Na₂Y₂O(BO₃)₂ (space group P2₁/c) by r2SCAN → cell volume per atom 11.4 Å³/atom [experimental value: volume = 11.49 Å³/atom (diffraction)]
IrH₂F₆ (space group P2₁/c) by r²SCAN+rVV10 → cell volume per atom 10.7 Å³/atom
Cs₄CoO₄ (space group I4̄2m) by r²SCAN+U+rVV10 → cell volume per atom 29.1 Å³/atom
Ag₂PaF₈ (space group Fmm2) by r2SCAN → cell volume per atom 15.2 Å³/atom
Cs₂LiGaCl₆ (space group P3̄m1) by r²SCAN+rVV10 → cell volume per atom 26.4 Å³/atom
Li₄AgGe (space group Cmcm) by r2SCAN → cell volume per atom 14.9 Å³/atom
La2Ge (space group P-62m) by r2SCAN → cell volume per atom 30.8 Å³/atom
Sc₂CuB₆ (space group Pbam) by r2SCAN → cell volume per atom 9.4 Å³/atom
SnTe₅ (space group P2/m) by r²SCAN+rVV10 → cell volume per atom 32.2 Å³/atom
Ni2RhSb (space group C2/m) by r2SCAN → cell volume per atom 13.5 Å³/atom
CaMgPd₆ (space group P4/mmm) by r2SCAN → cell volume per atom 16.1 Å³/atom
ZrAgInGa (space group Pmmm) by r2SCAN → cell volume per atom 19.2 Å³/atom
Hg₂VO₃(AsO₄) (space group Cm) by r2SCAN → cell volume per atom 14.5 Å³/atom
SrCaSi₃ (space group Cmcm) by r2SCAN → cell volume per atom 23.1 Å³/atom
Pd₂As₂O₇ (space group C2/m) by r2SCAN → cell volume per atom 14.2 Å³/atom
SrAgGaSn₂ (space group I4̄m2) by r2SCAN → cell volume per atom 26.2 Å³/atom
Zr₆TiIn₅ (space group P2/m) by r2SCAN → cell volume per atom 21.8 Å³/atom
Sr₂InSn₆ (space group Immm) by r2SCAN → cell volume per atom 31.5 Å³/atom
RbFeTiS₃ (space group Cmcm) by r2SCAN → cell volume per atom 21.6 Å³/atom
V12Zn3Ge (space group Pmmm) by r2SCAN → cell volume per atom 13.7 Å³/atom
La₂RuIrIn₄ (space group Amm2) by r2SCAN → cell volume per atom 23.3 Å³/atom
Ca₃Ga₃Ge₃O₁₄ (space group P321) by r2SCAN → cell volume per atom 12.4 Å³/atom
SrMnRuGe₂ (space group I4̄m2) by r2SCAN → cell volume per atom 19.3 Å³/atom
BaRhIn2 (space group Cmcm) by r2SCAN → cell volume per atom 26.2 Å³/atom
Sc₃Pt₂Zn₉ (space group Immm) by r2SCAN → cell volume per atom 16.0 Å³/atom
TiAl₁₄ (space group P4₂/mnm) by r2SCAN → cell volume per atom 16.3 Å³/atom
Mn₃CoAl₄ (space group P4/mmm) by r2SCAN → cell volume per atom 13.2 Å³/atom
NaMnVCl6 (space group P-31c) by r²SCAN+U → cell volume per atom 23.7 Å³/atom
Ba₂In₂As₃ (space group C2/m) by r²SCAN+rVV10 → cell volume per atom 30.4 Å³/atom
ordered Mg₀.₂Zn₀.₈Cu₃ (space group P4/mmm) by r2SCAN → cell volume per atom 12.1 Å³/atom
HfCoCuSn (space group F4̄3m) by r2SCAN → cell volume per atom 15.4 Å³/atom
SmNiSi₃ (space group Cmmm) by r2SCAN → cell volume per atom 16.7 Å³/atom